First-principles data

Formula & Space group & Method & Result & expt. \\
\hline
rhombohedral LaMgNTe & #160 & HSE06+D3 & computed least direct gap 3.11 eV; density 5.49 g/cm³; energy above competing phases 127 meV/atom & - \\
Ba2In2O5 & Ima2 & HSE & computed least direct gap 2.19 eV & optical gap 2.94 eV (at an unstated temperature, by diffuse reflectance spectroscopy, on a polycrystal) \\